DFT results

hcp Zn | r2SCAN | volume: 14 Å³/atom; vs measured: volume 15.21 Å³/atom (diffraction)